Calculated properties

At the PBEsol level, CoCuAl3 (P3m1) shows a volume of 13.8 Å³ per atom.
At the EAM (force field) level, AgAl3 (Cmmm) shows a volume of 16.7 Å³ per atom.
At the PBEsol level, wurtzite boron phosphide shows a volume of 11.6 Å³ per atom. As measured, BP (F-43m) has a volume of 11.68 Å³/atom (diffraction).
According to PET-OMat-S (machine-learned potential), CaZn2Sb2 (P-3m1) has a volume of 26.2 Å³ per atom. In experiments on it, the volume is 25.50 Å³/atom (diffraction).
At the Stillinger-Weber (force field) level, zinc-blende cadmium selenide (biaxially strained by +0.8% in the (111) plane) shows a volume of 28.0 Å³ per atom. As measured, unstrained CdSe (P63mc) has a volume of 28.05 Å³/atom (diffraction).
According to PET-OMAD-S (machine-learned potential), SrCu2Se2 (I4/mmm) has a volume of 19.4 Å³ per atom.
According to PET-OMat-S (machine-learned potential), BAl2PAs2 (P3m1) has a volume of 19.5 Å³ per atom.
According to PET-OMAD-S (machine-learned potential), rhombohedral LaAlO3 (R-3c) has a volume of 11.0 Å³ per atom. In experiments on it, the volume is 10.85 Å³/atom (diffraction).
According to PBEsol, CuS2 (copper disulfide) (Pnnm) has a volume of 15.7 Å³ per atom. As measured, CuS2 (P21) has a volume of 15.50 Å³/atom (293 K, diffraction).
At the PET-OMAD-S (machine-learned potential) level, ordered Ga0.5In0.5N (P3m1) shows a volume of 13.4 Å³ per atom.
According to PET-OMAD-S (machine-learned potential), rock-salt lanthanum monosulfide (Fm-3m) (under 1.5 GPa pressure) has a volume of 24.3 Å³ per atom. Experimentally, LaS (Fm-3m) at ambient pressure has a volume of 24.24 Å³/atom (diffraction).
At the r2SCAN level, L11 PtCu (R-3m) shows a volume of 13.6 Å³ per atom.
At the WC level, PdAuSiSb (P3m1) shows a volume of 19.6 Å³ per atom.
According to PBEsol, MgGeN2 (P3m1) (+1.6% biaxial strain in the (0001) plane) has a volume of 12.3 Å³ per atom.
At the PET-MAD-S 1.6 (machine-learned potential) level, B2 ZrRu (biaxially strained by +1.5% in the (001) plane) shows a volume of 17.9 Å³ per atom. As measured, unstrained ZrRu (Pm-3m) has a volume of 17.21 Å³/atom (diffraction).
At the PET-OMat-S (machine-learned potential) level, VTa2C3 (P-3m1) shows a volume of 10.5 Å³ per atom.
At the PBEsol level, KI (potassium iodide) (Fm-3m) shows a volume of 43.1 Å³ per atom. Experiment gives it a volume of 43.78 Å³/atom (diffraction).
According to EAM (force field), B11 TiAg (P4/nmm) (biaxially strained by -1.5% in the (001) plane) has a volume of 17.6 Å³ per atom. Measurements on unstrained TiAg (P4/mmm) find a volume of 17.17 Å³/atom (diffraction).
According to PBEsol, Cd2ZnS3 (I-4m2) has a volume of 22.8 Å³ per atom.
According to BLYP, SrMg2As2 (P-3m1) has a volume of 26.4 Å³ per atom.
According to PBEsol, zinc-blende Sn0.5Si0.5 has a volume of 27.0 Å³ per atom.
At the r2SCAN level, AuCu3-type ScPd3 shows a volume of 15.7 Å³ per atom. When it is measured, the volume is 15.63 Å³/atom (diffraction).
At the LDA level, antifluorite sodium sulphide (Fm-3m) (biaxially strained by -1% in the (001) plane) shows a volume of 21.7 Å³ per atom. Experimentally, unstrained Na2S (Fm-3m) has a volume of 23.39 Å³/atom (diffraction).
At the PBE level, 3R-calcium disilicide shows a volume of 22.6 Å³ per atom. In experiments on CaSi2 (P-3m1), the volume is 22.25 Å³/atom (diffraction).